When RaNiBr6 (R-3m) (on the lattice of RaPdBr6) is calculated with hybrid DFT (HSE06) (remark: without LO-TO splitting), the highest phonon wavenumber at q = 0 (without LO–TO splitting) is 280 1/cm. We ran PET-OMat-S (machine-learned potential) on MgRuIrSn (F-43m) (remark: without LO-TO splitting) and found that its highest phonon wavenumber at q = 0 (without LO–TO splitting) is 294 1/cm. When BaZnIn (C2/m) is calculated with PET-OMat-S (machine-learned potential) (remark: doubtful: it relaxed to a cell whose proportions differ from the given one's by over 8%; without LO-TO splitting), the highest phonon wavenumber at q = 0 (without LO–TO splitting) is 135 1/cm. When tetragonal Ag₄Cu (I4/mmm, tetragonal) is calculated with DFT (r2SCAN) (remark: without LO-TO splitting), the highest phonon wavenumber at q = 0 (without LO–TO splitting) is 188 1/cm. When rhombohedral La₂AsBi (R-3m, rhombohedral) is calculated with MACE-MPA-0 (machine-learned potential) (remark: without LO-TO splitting), the highest phonon wavenumber at q = 0 (without LO–TO splitting) is 136 1/cm. When LaAgZnIn (F-43m) is calculated with DFT (PBEsol) (remark: without LO-TO splitting), the highest phonon wavenumber at q = 0 (without LO–TO splitting) is 146 1/cm. We ran DFT (LDA) on orthorhombic N (C222₁, orthorhombic) (remark: doubtful: the cell isn't fully relaxed; without LO-TO splitting) and found that its highest phonon wavenumber at q = 0 (without LO–TO splitting) is 2326 1/cm. As measured, N2 (Pa-3) has a highest zone-centre phonon of 2328 cm⁻¹ (Raman). When tetragonal Mg₃ZnIn₂ (P4/mmm, tetragonal) is calculated with hybrid DFT (HSE06) (remark: without LO-TO splitting), the highest phonon wavenumber at q = 0 (without LO–TO splitting) is 197 1/cm. We ran DFT (r2SCAN) on rhombohedral SrGaB₂O₆ (R-3, rhombohedral) (biaxially strained by -0.5% in the (0001) plane) (remark: without LO-TO splitting) and found that its highest phonon wavenumber at q = 0 (without LO–TO splitting) is 1244 1/cm. When trigonal HgZn₄Te₅ (P3m1, trigonal) is calculated with MACE-MPA-0 (machine-learned potential) (remark: without LO-TO splitting), the highest phonon wavenumber at q = 0 (without LO–TO splitting) is 180 1/cm. When trigonal Cd₄Mg₂STe₅ (P3m1, trigonal) is calculated with DFT (PBEsol) (remark: without LO-TO splitting), the highest phonon wavenumber at q = 0 (without LO–TO splitting) is 289 1/cm. We ran DFT (r2SCAN) on orthorhombic GaAl₃N₃P (Amm2, orthorhombic) (remark: without LO-TO splitting) and found that its highest phonon wavenumber at q = 0 (without LO–TO splitting) is 601 1/cm.